Simulation summary

r²SCAN gives Ge₂TeSe (Pm) a mixing enthalpy with respect to R3m GeTe and R3m GeSe of 16.15 meV per atom.
PET-MAD-S 1.6 (machine-learned potential) predicts that the (110) surface of TiCu (P4/mmm) (7.4 Å film) has a surface energy γ of 1.92 J m⁻².
SevenNet-l3i5 (machine-learned potential) predicts that a Pb_Sb center in Ge₂SbAuTe₅ (P3m1) (on 1 of 4 sublattice sites) (remark: doubtful: it includes the strain energy of another functional's geometry) has a ΔE_sub of -0.37 eV.
r²SCAN predicts that a (100) slab of YScN₂ (yttrium scandium nitride) (P4/nmm) (10.1 Å thick layer) has a surface energy γ of 2.38 J m⁻².
HSE06 predicts that a thin (112̄0)-oriented layer of TaN (tantalum nitride) (~7 Å thick) has a computed electronic band gap of 0.00 eV.
When Nb3Cl8 (P-3m1) is measured, the formation enthalpy is -1610 kJ/mol (Nb3Cl8 type). LDA gives Nb₃Cl₈ (niobium chloride) (P3̄m1) (remark: doubtful: it includes the strain energy of another functional's geometry) an enthalpy of formation of -1.60 eV/atom.
LDA predicts that a (010) slab of CoNiSi₂ (cobalt nickel silicide) (Pmc2₁) (17.5 Å thick layer) has a near-Fermi-level density of states (DOS, window half-width ≈ 0.2 eV) of 0.436 states/eV per atom.
As measured, BN (R3m) has an optical gap of 6.15 eV (film, 1 layer, 4 K, deep-UV reflectance contrast). PBEsol predicts that an isolated sheet of r-BN (R3m) (N = 3 layers) has a computed electronic band gap of 4.14 eV.
MACE-MPA-0 (machine-learned potential) predicts that a (010) slab of Rh-Co-Pt compound RhCoPt₂ (C2/m) (6.7 Å thick layer) has a surface energy γ of 2.12 J m⁻².
PBEsol predicts that the (001) surface of wolframite-type ScTaO4 (P2/c) (7.7 Å film) has a surface energy γ of 1.52 J m⁻².
In experiments on YAlO3 (P63/mmc), the volume is 12.34 Å³/atom (diffraction). PBE predicts that YAlO₃ (yttrium aluminum oxide) (R3̄c) has an average volume per atom of 10.3 Å³/atom.
optB86b-vdW gives a thin (001)-oriented layer of NiGe (nickel germanide) (~9 Å thick) (remark: doubtful) a near-Fermi-level density of states (DOS, window half-width ≈ 0.2 eV) of 0.508 states/eV per atom.
r²SCAN predicts that the γ-CuTi-type TiAg(110) surface (4.1 Å thick layer) has a near-Fermi-level density of states (DOS, window half-width ≈ 0.2 eV) of 1.197 states/eV per atom.
LDA gives the InGaAsSb(112̄0) surface (R3m) (8.5 Å thick layer) a surface energy γ of 0.46 J m⁻².
PBEsol gives a Va_N⁰ center (site 1 of 2) in beta-Ge₃N₄ (P6₃/m) (in the germanium-rich limit, using a cell of 28 atoms) a formation energy of 2.59 eV.
r²SCAN gives the Ti₂NbCN₂(010) surface (Imm2) (8.6 Å thick layer) a workfunction of 2.97 eV.
PBE gives the (100) surface of PtCuAl4 (I422) (12.3 Å film) a mean nearest-neighbor separation of 2.535 Å, a slab thickness between the outermost nuclei of 10.77 Å and a minimum nearest-neighbour distance of 2.483 Å.
PW91 gives the (110) surface of YCu (Pm-3m) (9.7 Å film) a workfunction of 2.66 eV.
In experiments on bulk ZnSe (F-43m), the band gap is 2.6 eV (0 K). TPSS gives the zinc-blende ZnSe(110) surface (10.0 Å thick layer) a computed direct gap Eg,dir of 2.013 eV.
PBE gives a (101̄0) slab of CrMoN₂ (chromium molybdenum nitride) (P6₃/mmc) (12.0 Å thick layer) (remark: doubtful) a workfunction of 4.79 eV.
PBE+D3(BJ) predicts that an isolated sheet of rhombohedral WS₂ (N = 2 layers) has a cleavage energy of 0.57 J m⁻².
PBE+D3(BJ) gives a Va_Ge⁰ center (site 5 of 5) in Ge₅SiN₈ (Pm) (cell size N_atoms = 28) a net spin magnetization integrated over the cell of 4 μB and a largest local magnetic moment (spin contribution) of 0.375 μB.
r²SCAN+D3(BJ)-ATM gives a (100) slab of ZrAgZnC₂ (zirconium silver zinc carbide) (I4̄m2) (6.1 Å thick layer) a workfunction of 3.58 eV.
r²SCAN gives a Ga_Si center in A15 Cr₃Si (25% Ga substitution) a near-Fermi-level density of states (DOS, window half-width ≈ 0.4 eV) of 0.681 states/eV per atom.